{"compound": "tetragonal As2BaMn2", "space_group": "I4/mmm, #139", "system": "biaxially strained by +3% in the (110) plane", "method": "LDA", "electronic density of states near the Fermi level (within about 0.2 eV) [states/eV per atom]": 0.345, "largest local magnetic moment (spin contribution) [μ_B]": 2.971, "experimental value": "unstrained As2BaMn2 (tetragonal ThCr2Si2-type, I4/mmm): ordered moment = 3.88 μB (for Mn, 10 K, neutron powder diffraction)"}
{"compound": "orthorhombic Ca2Ge4HfMg2Sc", "space_group": "Amm2, #38", "system": "biaxially strained by +0.8% in the (001) plane", "method": "PBEsol", "maximum first-shell bond length around germanium [Å]": 3.048, "strain perpendicular to the (001) plane [%]": -0.359}
{"compound": "tetragonal CaMgSn2", "space_group": "P4/mmm, #123", "method": "PET-OMat-S (machine-learned potential)", "wavenumber of the lowest-lying optical phonon at the Brillouin zone centre (negative if imaginary) [cm⁻¹]": 32.97}
{"compound": "SnSiO4", "space_group": "P21/c", "system": "-2.4% biaxial strain in the (001) plane", "method": "r2SCAN", "lattice parameter a [Å]": 5.142, "b lattice parameter [Å]": 4.428, "lattice constant c [Å]": 5.333, "volumetric mass density [g cm⁻³]": 6.157, "mean distance to the closest neighbouring atom [Å]": 1.799, "shortest O nearest-neighbour distance [Å]": 1.717}